Benchmark for cubic PtBi2

Superconducting temperature
- calculated, anisotropic Eliashberg theory in PBEsol: 0 K
- calculated, DFT (r2SCAN): 0 K
- calculated, PBEsol+SOC: 0 K
- calculated, isotropic Eliashberg theory in PBEsol: 0 K
- measured: 0.15 K (β)

Debye temperature
- calculated, DFT (PBEsol): 171.8 K
- calculated, r2SCAN+rVV10: 184 K
- calculated, PET-OMAD-S (machine-learned potential): 163 K
- measured: 199 K (cubic beta phase, single crystal, calorimetric, relaxation calorimetry)

Band gap
- calculated, DFT (LDA): 0.00 eV
- calculated, LAK: 0.00 eV
- calculated, DFT (PBE): 0.00 eV
- calculated, HISS: 0.00 eV
- calculated, r2SCAN+rVV10: 0.00 eV
- calculated, hybrid DFT (HSE06): 0.00 eV
- calculated, optB88-vdW: 0.00 eV
- calculated, HSE06+D3(BJ)-ATM: 0.00 eV
- calculated, rSCAN: 0.00 eV
- calculated, DFT (r2SCAN): 0.00 eV
- calculated, DFT (PBEsol): 0.00 eV
- calculated, SCAN: 0.00 eV
- calculated, BLYP: 0.00 eV
- calculated, vdW-DF-cx: 0.00 eV
- measured: 0 eV (a metal, no gap)

Lattice constant a
- calculated, DFT (PBE): 6.832 Å
- calculated, DFT (r2SCAN): 6.77 Å
- calculated, DFT (PBEsol): 6.723 Å
- measured: 6.702 Å (pyrite-type cubic (beta), diffraction)
- measured: 6.702 Å (pyrite)

Density
- calculated, DFT (r2SCAN): 13.13 g/cm³
- calculated, DFT (PBEsol): 13.4 g/cm³
- calculated, DFT (PBE): 12.77 g/cm³
- calculated, r2SCAN+rVV10: 13.34 g/cm³
- measured: 13.526 g/cm³ (pyrite, 298 K)

Resistivity at 300 K
- calculated, PBEsol+SOC: 37 μΩ cm
- calculated, DFT (r2SCAN): 23 μΩ cm
- measured: 40 μΩ cm (single crystal, 300 K, dc transport in the)

Volume
- calculated, N12: 25.64 Å³/atom
- calculated, r2SCAN+rVV10: 25.45 Å³/atom
- calculated, PET-MAD-S 1.6 (machine-learned potential): 25.82 Å³/atom
- calculated, DFT (PBEsol): 25.32 Å³/atom
- calculated, WC: 25.95 Å³/atom
- calculated, DFT (LDA): 24.59 Å³/atom
- calculated, HISS: 25.11 Å³/atom
- calculated, PET-OMAD-S (machine-learned potential): 25.27 Å³/atom
- calculated, hybrid DFT (HSE06): 25.42 Å³/atom
- calculated, BLYP: 28.71 Å³/atom
- calculated, DFT (PBE): 26.57 Å³/atom
- calculated, rev-vdW-DF2: 27.04 Å³/atom
- calculated, SevenNet-l3i5 (machine-learned potential): 26.52 Å³/atom
- calculated, DFT (r2SCAN): 25.85 Å³/atom
- measured: 25.09 Å³/atom (diffraction)